LDA gives orthorhombic PtIrW2 (space group No. 47) a volume of 14.6 A^3/atom.
PBEsol predicts that YHfNO2 (space group I212121) (at 20 GPa) has a harmonic mean of the directional hole effective masses of 0.997 m_e.
r²SCANh predicts that pyrite-type GeN2 (under uniaxial strain of -1% in the [111] direction) has an absorption edge at α = 10 μm⁻¹ of 4.868 eV, a reflectance at 589 nm of 18.16 %, a refractive index n (λ = 589 nm) of 2.485, an extinction coefficient at 589 nm of 0.000, a refractive index n (λ = 193 nm) of 3.202 and an extinction coefficient at 193 nm of 0.508.
r2SCAN predicts that SnGe2SiO8 (space group Cmmm) has a harmonic mean of the directional hole effective masses of 1.415 m_e.
HSE06 gives tetragonal Pd3MnTi4 (space group No. 123) a C33 of 220.6 GPa, a C44 of 52.35 GPa, a Hill-averaged Poisson ratio of 0.391, a v_L (polycrystal) of 5.312 km s⁻¹, an isotropic aggregate V_S of 2.246 km s⁻¹ and a θ_D^el of 307.6 K.
HSE06 gives trigonal VSiC2 (space group No. 156) (under uniaxial strain of +1% in the [11-20] direction) a computed VBM–CBM gap of 0.00 eV.
HSE06 gives monoclinic ordered RuCoSi0.75Ge0.25 (space group No. 6) a net magnetic moment μ of 0.56 μB/atom.
r2SCAN predicts that monoclinic WSnO5 (space group No. 5) (under uniaxial strain of +3% in the [010] direction) has a lattice parameter along the a axis of 12.66 Å, a b-axis lattice constant of 4.990 Å, a cell parameter along the c axis of 5.492 Å, a mass density of 7.510 g/cm^3, an avg. NN distance r_NN of 1.905 Å and a minimum first-shell distance around W of 1.776 Å.
rVV10 predicts that monoclinic Sn3Nb2S10 (space group No. 12) has a ΔE_f of -0.73 eV/atom.
HSE06+D3 gives triclinic C10H6Cl2N2S2 (space group No. 2) (under 1 GPa) a volume of 12.0 A^3/atom. Measurements on C10H6Cl2N2S2 (P-1) at ambient pressure find a volume of 12.72 Å³/atom (153 K, diffraction).
r2SCAN gives rhombohedral BiCaO3 (space group No. 148) a harmonic mean of the directional hole effective masses of 1.345 m_e and a 50th-percentile optical transition energy of 5.255 eV.
HSE06 predicts that cubic VCsN2 (space group No. 227) (under uniaxial strain of +1% in the [110] direction) has a computed VBM–CBM gap of 1.24 eV.
rVV10 gives triclinic C2H6N10O2 (space group No. 2) (under 4.5 GPa) (remark: doubtful: two programs disagree under rVV10) a conduction-band effective mass of 2.82 m_e.
OFR2 gives zinc-blende tin telluride (remark: doubtful: it includes the strain energy of another functional's geometry) an energy relative to the NiAs-type phase of 287.9 meV per atom.
r2SCAN gives cubic Na3TeF (space group No. 221) ((001) in-plane biaxial strain of +1%) a volume of 20.5 A^3/atom.
PBEsol predicts that zincblende magnesium selenide ((001) in-plane biaxial strain of -1.5%) has an absorption edge at α = 10 μm⁻¹ of 3.843 eV, a reflectance at 589 nm of 17.62 %, a refractive index n (λ = 589 nm) of 2.447, an extinction coefficient at 589 nm of 0.000, a refractive index n (λ = 193 nm) of 2.405 and an extinction coefficient at 193 nm of 1.500. Experimentally, unstrained MgSe (rock salt, Fm-3m) has a refractive index of 2.44 (at 589 nm).
LAK predicts that Sc4GeTe3 (space group Pm-3m) (+2% biaxial strain in the (001) plane) has a volume of 26.1 A^3/atom.
r2SCAN gives orthorhombic ZrAg2Rb2Se4 (space group No. 21) an absorption edge at α = 10 μm⁻¹ of 2.906 eV, a reflectance at 589 nm of 19.73 %, a refractive index n (λ = 589 nm) of 2.598, an extinction coefficient at 589 nm of 0.000, a refractive index n (λ = 193 nm) of 1.933 and an extinction coefficient at 193 nm of 1.102.
HSE06 predicts that orthorhombic Nb6TaZr (space group No. 38) has an electronic density of states near the Fermi level (within about 0.2 eV) of 1.103 states/eV per atom.
LDA gives sudovikovite (platinum diselenide) (+2.25% biaxial strain in (0001), no Poisson relaxation) (remark: doubtful: it relaxed to a cell whose proportions differ from the given one's by over 8%) an electronic density of states near the Fermi level (within about 0.2 eV) of 0.288 states/eV per atom, a mean Fermi velocity ⟨v_F⟩ of 4.659 10⁵ m/s, an E(ε) − E(0) of 15.59 meV per atom and a mean biaxial stress (tension positive) of 5.646 GPa.
r2SCAN gives tetragonal Fe3WSi2 (space group No. 123) a lattice parameter along the a axis of 2.718 Å, a cell parameter along the c axis of 8.989 Å, a mass density of 10.19 g/cm^3, an avg. NN distance r_NN of 2.384 Å, a minimum first-shell distance around W of 2.629 Å and a longest W bond length in the first coordination shell of 2.718 Å.
SCAN gives rhombohedral BaGe7P12 (space group No. 148) (remark: doubtful: it includes the strain energy of another functional's geometry) a ΔE_f of -0.20 eV/atom.
PET-OMAD-S (machine-learned potential) gives monoclinic In2LiSe3I (space group No. 8) a minimum optical phonon frequency ω_min at the Γ point (imaginary modes negative) of 24.69 cm^-1.
PET-MAD-S 1.6+D3(BJ) (machine-learned potential) predicts that tetragonal Ag2LaO4 (space group No. 88) has a volume of 13.5 A^3/atom.
rVV10 predicts that monoclinic C6H9BF3NO (space group No. 14) has a bulk modulus B_0 of 17 GPa.
MACE-MPA-0 (machine-learned potential) predicts that tetragonal Cu2TlRbF6 (space group No. 97) (under 4 GPa) has a volume of 13.6 A^3/atom.
rev-vdW-DF2 gives hexagonal nitrogen (space group No. 194) (remark: doubtful) a harmonic mean of the directional hole effective masses of 3.337 m_e.
PBEsol gives rhombohedral Ga4BNP4 (space group No. 160) a ΔE_f of -0.21 eV/atom.
PBEsol+DMFT gives trigonal CrLiCs2F6 (space group No. 164) a maximum PM-phase persistent d-shell moment of 2.925 Bohr magnetons and a max. instantaneous d moment of 3.010 Bohr magnetons.
PET-MAD-S 1.6 (machine-learned potential) gives tetragonal Rb2GeBr4 (space group No. 139) (same cell size and shape as Cs2GeBr4) a C44 of 5.34 GPa, a Hill-averaged Poisson ratio of 0.242, a v_L (polycrystal) of 2.521 km s⁻¹, an isotropic aggregate V_S of 1.470 km s⁻¹ and a θ_D^el of 143.0 K.
HSE06 predicts that tetragonal Rh4Ir (space group No. 87) has a ΔE_f of -0.01 eV/atom.
HSE06 gives tetragonal AgPd3Hf2 (space group No. 99) (remark: doubtful: it includes the strain energy of another functional's geometry) a ΔE_f of -0.80 eV/atom.